First-principles data

* Ni₄TeS₃ in #6, uniaxial strain ε = -0.75% along [100]: r²SCAN+rVV10 volume 17.0 Å³/atom
* TiSiC2 in P-4m2, at 4.5 GPa: PET-OMat-S (machine-learned potential) volume 11.7 Å³/atom
* Li2BeSiTe4 in I-4: HISS volume 27.1 Å³/atom
* IrB in Cmcm: PET-OMAD-S (machine-learned potential) volume 10.2 Å³/atom
* Ge₂SnS₂Se in #8: DFT-PBEsol volume 21.6 Å³/atom
* GeO2 in Pnma: DFT-r2SCAN volume 12.1 Å³/atom [lab value: GeO2 (P42/mnm): volume 9.26 Å³/atom (diffraction)]
* Hf₄Al₂Si₃Ge in #8: DFT-r2SCAN volume 16.8 Å³/atom
* MgTi₅Al₂ intermetallic in #65: DFT-r2SCAN volume 17.0 Å³/atom
* B₃N₂P in #119: SCAN volume 7.6 Å³/atom
* ZrPt₂S₂Se₄ in #156: vdW-DF volume 24.7 Å³/atom
* InSeH in #1: MACE-MPA-0+D3(BJ) (machine-learned potential) (remark: doubtful) volume 25.2 Å³/atom
* Li₂ZnSiS₂Se₂ in #5: DFT-HSE06 volume 20.8 Å³/atom
* strontium magnesium phosphide (SrMg₅P₄) in #164: DFT-HSE06 volume 21.2 Å³/atom
* CuAlCOCl₄ in #2, uniaxial strain ε = -1% along [100]: PET-OMat-S+D3(BJ) (machine-learned potential) volume 22.7 Å³/atom [lab value: unstrained CuAlCOCl4 (P-1): volume 24.41 Å³/atom (298 K, diffraction)]
* β-Nb2C in P-31m: DFT (LDA) volume 13.5 Å³/atom
* ZrNbAl₂Ga₂ intermetallic in #44: SCAN+rVV10 volume 16.1 Å³/atom
* low quartz (SiO₂), (0001) in-plane biaxial strain of +2%: Vashishta (force field) volume 12.9 Å³/atom [lab value: unstrained SiO2 (P3121): volume 12.56 Å³/atom (diffraction)]
* SrNi₂Zn₃ intermetallic in #191: DFT-r2SCAN volume 16.4 Å³/atom
* Nb₄VRu intermetallic in #123: optPBE-vdW volume 16.7 Å³/atom
* gold rhodium selenide (AuRhSe₂) in #166: PET-OMat-S (machine-learned potential) volume 22.7 Å³/atom
* MoPt₃ intermetallic in #59: r²SCAN+SOC volume 15.2 Å³/atom
* In2PAs in R-3m: GFN1-xTB (tight binding) volume 28.1 Å³/atom
* BaFCl in #129: mBEEF volume 24.2 Å³/atom [lab value: volume 23.25 Å³/atom (diffraction)]
* InCrO2 in R-3m, +1% biaxial strain in the (11-20) plane: MACE-MPA-0 (machine-learned potential) volume 13.7 Å³/atom